{"compound": "ThPSe", "space_group": "P21/c", "method": "r²SCAN+rVV10", "volume [Å³ per atom]": 23.7}
{"compound": "KBePO4", "space_group": "Pna21", "method": "r2SCAN meta-GGA", "calculated density [g/cc]": 2.72, "E_compound − E_competing phases [meV atom⁻¹]": -86, "cohesive energy of the solid [eV atom⁻¹]": 5.46}
{"compound": "PdBi", "space_group": "R3", "method": "the learned potential PET-MAD, at its own relaxed structure and not DFT's", "volume V after geometry optimisation with a machine-learned force field [Å³ per atom]": 21.72, "MLFF-predicted E_form after MLFF relaxation [eV atom⁻¹]": -0.214, "machine-learned force field energy above the hull of competing phases at MLFF-optimised geometries [meV atom⁻¹]": 89, "lab value": "PdBi (P63/mmc): volume 22.04 Å³/atom (diffraction)"}
{"compound": "Fe3O4", "space_group": "I212121", "method": "r²SCAN+U", "volume [Å³ per atom]": 10.8, "lab value": "Fe3O4 (Fd-3m): volume 10.53 Å³/atom (10 K, diffraction)"}
{"compound": "K2NiMnCl6", "space_group": "P21/c", "system": "element: Ni", "method": "PBEsol+U+V (U and V by linear response)", "highest PBEsol+U+V on-site magnetic moment [μB]": 4.45}
{"compound": "GdBO3", "space_group": "P212121", "method": "GGA-PBE", "net magnetization [μ_B/atom]": 0.00, "lab value": "GdBO3 (C2/c): saturation moment per atom 1.32 μB (powder, 2 K, magnetisation saturated in 9 T)"}
{"compound": "Mn3O4", "space_group": "I41/amd", "system": "start: HSE06", "method": "G₀W₀@HSE06", "QP energy gap E_g from HSE06-based G0W0 [eV]": 3.37, "minimum direct quasiparticle gap within a single spin channel (G_0W_0, HSE06 starting point) [eV]": 3.39, "energy separation between spin-up and spin-down conduction band minima from one-shot GW on HSE06 [eV]": 0.00, "exchange splitting of the valence band maximum from G0W0 on top of HSE06 [eV]": 0.00}
{"compound": "Ca3Ag2Zn2P4", "space_group": "P-3m1", "method": "r²SCAN+rVV10", "calculated density [g/cc]": 4.46, "E_compound − E_competing phases [meV atom⁻¹]": 47, "cohesive energy of the solid [eV atom⁻¹]": 3.59}